First-principles data

Q: What does HSE06 give for ordered Sc₀.₇₅Al₀.₂₅N (I4/mmm, tetragonal) (under 2.5 GPa)?
A: The calculated smallest direct gap is 1.383 eV.

Q: What does HSE06 give for CuCd₂InSe₄ (Cm, monoclinic)?
A: The calculated smallest direct gap is 0.713 eV.
Measurements on CuCd2InSe4 (alloy, F-43m) find a band gap of 1.05 eV.

Task: estimate the HISS+SOC result for ordered InAs₀.₂Sb₀.₈ (I4̄m2, tetragonal).
Answer: calculated smallest direct gap 0.191 eV

Q: What does r2SCAN give for ZrTiPt₂Si₂ (P4̄m2, tetragonal) ((100) plane strained biaxially by -2.4%, remaining dimensions unchanged)?
A: The calculated smallest direct gap is 1.325 eV.

Q: What does HSE06 give for ZrGe₂O₆ (Cm, monoclinic)?
A: The calculated smallest direct gap is 5.631 eV.

Task: estimate the HSE06 result for rock-salt CaTe (Fm-3m).
Answer: calculated smallest direct gap 3.541 eV

Q: What does HSE06 give for Ga₆P₅Sb (P3m1, trigonal)?
A: The calculated smallest direct gap is 0.281 eV.

Task: estimate the rev-vdW-DF2 result for PtN2 (Pa-3).
Answer: calculated smallest direct gap 1.845 eV